Calculated properties

crystal & symmetry & system & functional & remark & atomic volume [Å3/atom] & lab value \\
\hline
cubic AlP & - & biaxial ε$_∥$ = -1%, (001) plane & DFT-r2SCAN & - & 20 & - \\
WMo$_2$ & I4/mmm, No. 139 & - & PET-MAD-S 1.6 (machine-learned potential) & - & 16 & - \\
ZrW2 & Fd-3m & - & DFT-PBE & - & 19 & volume 18.40 Å³/atom (diffraction) \\
ScGaN$_2$ & R-3m, No. 166 & biaxial ε$_∥$ = -1%, (0001) plane & DFT-PBE & - & 10 & - \\
rocksalt CaO & Fm-3m, No. 225 & uniaxial [001] strain of +3% & PET-MAD-S 1.6+D3(BJ) (machine-learned potential) & - & 14 & unstrained CaO (Fm-3m): volume 13.92 Å³/atom (300 K, diffraction) \\
delafossite LaCuO$_2$ & R-3m, No. 166 & - & PET-OMAD-S+D3(BJ) (machine-learned potential) & doubtful: it relaxed to a cell whose proportions differ from the given one's by over 8% & 17 & volume 18.10 Å³/atom (diffraction) \\
δ′-NbN & - & biaxial ε$_∥$ = +1%, (0001) plane & DFT-PBE & - & 11 & unstrained NbN (P63/mmc): volume 10.55 Å³/atom (diffraction) \\
WC-type TaN & - & - & DFT-PBE & - & 11 & volume 10.78 Å³/atom (diffraction) \\
rocksalt CdO & - & - & DFT-PBE & - & 14 & volume 12.95 Å³/atom (diffraction) \\
ilmenite-type ZnSiO3 & R-3 & - & DFT (LDA) & - & 9 & ZnSiO3 (C2/c): volume 11.05 Å³/atom (diffraction) \\
delafossite CuAlO$_2$ & R-3m, No. 166 & uniaxial [11-20] strain of +1.5% & PET-OMAD-S (machine-learned potential) & - & 10 & unstrained CuAlO2 (R-3m): volume 10.04 Å³/atom (diffraction) \\
TiCuAl & P3m1 & - & DFT-PBE & - & 15 & - \\
NiAs-type RhTe & - & - & DFT-PBEsol & - & 19 & volume 19.51 Å³/atom (diffraction) \\
AuCu3-type ScIn$_3$ & - & - & DFT-PBEsol & - & 22 & volume 22.18 Å³/atom (diffraction) \\
alpha-GeTe & R3m, No. 160 & biaxial ε$_∥$ = -0.75%, (0001) plane & PET-OMat-S (machine-learned potential) & - & 28 & unstrained GeTe (Fm-3m): volume 26.81 Å³/atom (diffraction) \\
SiGe & P-6m2 & -3.6% biaxial strain in the (10-10) plane & rSCAN & - & 20 & - \\